Calculated properties

## orthorhombic LaInO3, +1% (001) biaxial strain
DFT (PBE) results
strain energy: 1.657 meV/atom
direction-averaged in-plane stress σip (positive for tension): 1.993 GPa

## trigonal Hg4SSeTe2 (space group #156), uniaxial [0001] strain of +1.6%
LAK results
theoretical VBM–CBM gap: 0.0 eV

## PtIr2NiSi4 (space group Pm)
MACE-MPA-0 (machine-learned potential) results
bulk modulus K: 185 GPa

## monoclinic NaAgH2O2 (space group #6)
MACE-MPA-0 (machine-learned potential) results
remark: doubtful: it relaxed to a cell whose proportions differ from the given one's by over 8%
formation energy: -1.0 eV per atom

## orthorhombic Cu3Al (space group #59), -0.5% (010) biaxial strain
DFT (PBE) results
unit-cell parameter a: 4.219 Å
lattice constant b: 5.232 Å
unit cell dimension c: 4.521 Å
density ρ: 7.242 g/cc
avg. NN distance rNN: 2.590 Å
d_min(Al–first shell): 2.594 Å

## CrPCl, free-standing 2D crystal, +3% in-plane uniaxial strain perpendicular to the shortest lattice vector
DFT (PBEsol) results
largest local spin magnetic moment μ_spin: 2.158 Bohr magnetons
strain energy: 4.890 meV/atom
σ2D (uniaxial, tensile positive): 1.538 N/m

## Cu2Sb2Se5, free-standing 2D crystal, in-plane εxx = εyy = -2%
vdW-DF-cx results
work function φ: 4.9 eV

## monoclinic Ge8S2Se5Te (space group #6)
HSE06@PBE results
theoretical direct band gap: 1.074 eV

## In4TeSeS2, free-standing 2D crystal, -2% in-plane uniaxial strain perpendicular to the shortest lattice vector
DFT (PBE) results
remark: doubtful
electron affinity χ: 4.5 eV

## trigonal MgZn5O6 (space group #156)
DFT (PBE) results
theoretical VBM–CBM gap: 1.0 eV

## monoclinic ZrH4 (space group #15)
DFT (r2SCAN) results
remark: doubtful: it includes the strain energy of another functional's geometry
E − E(Cmcm): 778.7 meV/atom

## Au4GaPb (space group R3), at 3 GPa
DFT (PBEsol) results
volume strain εV: -2.951 %

## rock-salt LiCl (space group #225), uniaxially strained by +1.6% along [001], zero transverse strain
DFT (PBEsol) results
strain energy: 0.610 meV/atom
axial stress under uniaxial loading (tensile positive): 0.936 GPa

## tetragonal TmFe4As2 (space group #136)
DFT (PBE) results
V/N: 14 Å^3/atom

## CrB-type SrSi
DFT (PBE) results
V/N: 28 Å^3/atom
measured: volume 27.64 Å³/atom (diffraction)

## hexagonal TaNb4N5 (space group #187), +2.4% (11-20) biaxial strain
MACE-MPA-0 (machine-learned potential) results
V/N: 11 Å^3/atom

## tetragonal Ti2Fe4SnC (space group #123), under 5 GPa pressure
DFT (LDA) results
lowest q = 0 optical phonon frequency ν_opt (minus sign if imaginary): -277.1 cm⁻¹

## rutile MgF2 (space group P42/mnm)
MACE-MPA-0 (machine-learned potential) results
V/N: 11 Å^3/atom
measured: volume 10.88 Å³/atom (diffraction)

## tetragonal Li3AgCl3Br (space group #107), uniaxial [110] strain of +2%
DFT (PBE) results
remark: doubtful
maximum distance from Cl to its first-shell neighbors: 2.770 Å

## hexagonal Ba2Eu2Al5 (space group #194)
PBE+U results
V/N: 29 Å^3/atom

## orthorhombic ZrVN2 (space group #44)
PET-OMat-S (machine-learned potential) results
shear modulus (VRH average): 153.3 GPa
Hill Young's modulus EH: 379.6 GPa
Poisson's ratio (Hill): 0.238
polycrystalline P-wave velocity: 8.181 km s⁻¹
isotropic aggregate VS: 4.794 km s⁻¹
elastic Debye temperature θD: 720.5 K

## monoclinic TaTiPd2Si4 (space group #6), under 5 GPa pressure
DFT (r2SCAN) results
theoretical VBM–CBM gap: 0.0 eV

## trigonal InGa2Al3N6 (space group #156), -2.4% (11-20) biaxial strain
HSE06@PBE results
theoretical direct band gap: 2.309 eV

## tetragonal CdBa2Ca2Pd3O8 (space group #123)
DFT (PBEsol) results
V/N: 16 Å^3/atom

## monoclinic Ag3In2CoO6 (space group #12)
LAK results
theoretical VBM–CBM gap: 1.4 eV

## hexagonal HfRhGe (space group #189), +2% (0001) biaxial strain, out-of-plane dimension fixed
DFT (r2SCAN) results
avg. NN distance rNN: 2.641 Å
d_min(Hf–first shell): 2.797 Å
maximum distance from Hf to its first-shell neighbors: 3.462 Å

## trigonal Ba2CaHf3O9 (space group #164)
DFT (r2SCAN) results
V/N: 14 Å^3/atom

## cubic PtCuCo (space group #216)
DFT (PBEsol) results
formation energy: 0.5 eV per atom

## monoclinic TiMo2SnS8 (space group #12)
DFT (PBEsol) results
formation energy: -0.7 eV per atom

## hexagonal Zr4C3Si (space group #194)
DFT (r2SCAN) results
V/N: 15 Å^3/atom

## hexagonal TiO2 (space group #180), -1% (10-10) biaxial strain
GLLB-SC results
electron effective mass m*: 1.44 m₀
measured: unstrained TiO2 (anatase, I41/amd): electron mass 1 m_e (single crystal)

## Ca2Zr2Se3Te3 (space group Amm2)
DFT (PBEsol) results
density ρ: 4.882 g/cc
avg. NN distance rNN: 2.787 Å
unit-cell parameter a: 6.368 Å
lattice constant b: 6.976 Å
unit cell dimension c: 13.51 Å
mean distance d_avg of the 12 nearest atoms from the Ca site: 3.688 Å